rVV10 run on Al3BN2Sb2 [Pm], fixed Ga3BN2Sb2 cell finished: calculated bandgap energy = 0.00 eV
DFT-r2SCAN run on La2MoO6 [I-42m], pressure: 6 GPa finished: lattice parameter a = 4.190 Å, lattice parameter c = 16.11 Å, calculated density = 5.514 g/cm3, average nearest-neighbor distance = 2.037 Å, shortest O–neighbor distance in the first coordination shell = 1.760 Å, longest O–X distance (X = first-shell neighbor) = 2.384 Å [measured: La2MoO6 (I-42m) at ambient pressure: a = 4.089, c = 15.99 Å (diffraction)]